When BeTe (F-43m) is measured, the highest zone-centre phonon is 461 cm⁻¹ (film, Raman scattering). DFT (PBEsol) predicts that B3 BeTe (external pressure of 6 GPa) (remark: without LO-TO splitting) has a top optical phonon of 527 cm-1. DFT (PBEsol) predicts that GaAl2BN4 [I-42m] (under biaxial strain of -0.8% in the (100) plane) has a volume of 9.3 Å³/atom.